Computed values

compound	space group	case	theory	remark	result	lab value
LaFe4Sb12	Im-3	-	r2SCAN+D4	in its own antiferromagnetic order	magnetic moment 0.00 μB/atom	-
uranium arsenide UAs2	P4/nmm	-	r2SCANh	-	spin moment per U atom 2.03 μ_B	ordered moment 1.61 μB (for U)
Ruddlesden–Popper Sr3Ti2O7	I4/mmm	-	rVV10	-	unit-cell edge length a 3.938 Å; cell length c 20.543 Å	a = 3.9, c = 20.38 Å (Sr3Ti2O7 type)
KTaO3	Pm-3m	-	HSEsol	-	calculated energy band gap 3.55 eV	band gap 3.5 eV (powder, diffuse reflectance)
phenacite-type Li2WO4	-	single point on the r2SCAN geometry	diffusion Monte Carlo	-	cohesion energy 5.55 eV per atom	-
barium neodymium copper oxide BaNd2CuO5	P4/mbm	-	BLYP	-	ΔEf -2.67 eV per atom	-
platinum arsenide PtAs2	Pa-3	single point on the r2SCAN geometry	DD-RSH-CAM	-	calculated direct gap Eg^dir 1.16 eV	-
CoSb3 skutterudite	-	-	r2SCAN	-	elastic tensor component C33 200 GPa; elastic tensor component C44 57.3 GPa; elastic tensor component C66 57.3 GPa	-
Ag2MoO4	Fd-3m	-	r2SCAN+rVV10	without LO-TO splitting	maximum zone-center phonon frequency (no LO-TO splitting) 867 cm⁻¹	highest zone-centre phonon 873 cm⁻¹ (powder, micro-Raman)
iseite (Mn2Mo3O8)	-	-	r2SCAN+D4	-	magnetic moment 0.00 μB/atom	-
Ba3Tb2P4S16	Pbcn	single point on the r2SCAN geometry	B3LYP	4f levels left out	calculated energy band gap 3.78 eV	-
zinc molybdenum oxide Zn2Mo3O8	P6_3mc	r2SCAN+U relaxed structure	B3LYP	-	calculated direct gap Eg^dir 3.28 eV	smallest direct gap 1.9 eV (single crystal, photoelectrochemical photocurrent spectrum)
trirutile NiTa2O6	-	-	rev-vdW-DF2	in its own antiferromagnetic order	magnetic moment 0.00 μB/atom	-
lead tantalum selenide PbTaSe2	P-6m2	-	optB88-vdW	-	mean atomic volume 24.9 Å³/atom	volume 23.96 Å³/atom (diffraction)
Ca3Fe2Si3O12	Ia-3d	-	LAK	-	calculated direct gap Eg^dir 2.37 eV	-
SnGeS3	P2_1/c	geometry optimized at the r²SCAN+rVV10 level	HSE06	-	calculated energy band gap 2.17 eV	band gap 2.23 eV